Computed values

According to r2SCAN0, Ga5B3P8 [R3m] has a calculated Eg^dir of 2.587 eV.
According to SCAN+rVV10, AlBN2 [P-4m2, tetragonal] (-3% uniaxial strain along [100]) has a calculated Eg^dir of 3.512 eV.
At the HSE06 level, PtAg2F6 [R-3, rhombohedral] (remark: doubtful: it relaxed to a cell whose proportions differ from the given one's by over 8%) shows a calculated Eg^dir of 4.537 eV and a harmonic mean of the directional hole effective masses of 5.336 m₀.
As measured, TaKN2 (Pbca) has a band gap of 2.5 eV (powder, diffuse reflectance). According to evGW0@r2SCAN, TaKN2 [I-42d, tetragonal] has a calculated Eg^dir of 3.750 eV.
At the GW (G0W0 from r2SCAN) level, Al4Se4BrClI2 [P1] shows a calculated Eg^dir of 3.960 eV.
According to HSE06, KIrS2 [R3m] (+3% uniaxial strain along [0001], other dimensions held) has a calculated Eg^dir of 2.407 eV, an elastic strain energy of 5.482 meV per atom and a uniaxial stress (tension positive) of 2.840 GPa.
At the HSE06 level, Hg4ZnS5 [I-4m2] (+0.5% uniaxial strain along [100]) shows a calculated Eg^dir of 0.751 eV, an elastic strain energy of 0.108 meV per atom and a uniaxial stress (tension positive) of 0.282 GPa.
At the PBEsol level, ScAgGeO4 [I-4, tetragonal] shows a calculated Eg^dir of 2.079 eV.